DFT results

crystal, symmetry, theory, calculated band gap Eg [eV], measured
MgMoO4 (magnesium molybdate), "Cmcm, orthorhombic", TASK, 4.71, "MgMoO4 (C2/m): optical gap 4.97 eV (the energy at which the edge's Urbach tails converge, from 100 to 500 K, by optical absorption, on a single crystal)"
Nb1 Si1 Ta1, "Fmmm, orthorhombic", WC, 0.00, -